DFT results

- B3AsSb2 in P3m1: DFT (PBEsol) formation energy 0.3 eV per atom
- CrB-type YGe: PET-MAD-S 1.6 (machine-learned potential) formation energy -1.0 eV per atom
- Fe2NdBaO5 in Pmma: PBE+U volume 14 Å³ per atom [experimental value: Fe2NdBaO5 (P4/mmm): volume 13.35 Å³/atom (diffraction)]
- hexagonal InGaO3 in P63/mmc, -3% biaxial strain in the (11-20) plane: WC theoretical smallest direct gap 2.111 eV [experimental value: unstrained InGaO3 (β-Ga2O3 type, C2/m): band gap 3.3 eV (approximate)]
- ordered CuIn0.5Al0.5O2 in P2/m: DFT (r2SCAN) mean electron effective mass 0.57 electron masses
- ordered InSe0.5S0.5, freestanding sheet, strained +1.5% along both in-plane axes: PBE+D4 mean electron effective mass 0.21 electron masses
- HgRb2F4 in I4/mmm, at 0.5 gigapascals: DFT (r2SCAN) lattice constant a 4.567 Å, lattice constant c 13.73 Å, density 5.192 g/cm³, mean distance to the nearest neighbour 2.383 Å, shortest distance from Hg to its first shell of neighbours 2.256 Å, longest distance from Hg to its first shell of neighbours 2.283 Å [experimental value: HgRb2F4 (I4/mmm) at ambient pressure: a = 4.556 Å (single crystal, single-crystal diffraction)]
- Mn2AuIn in P4/mmm: DFT (r2SCAN) (remark: doubtful: it includes the strain energy of another functional's geometry) formation energy -0.2 eV per atom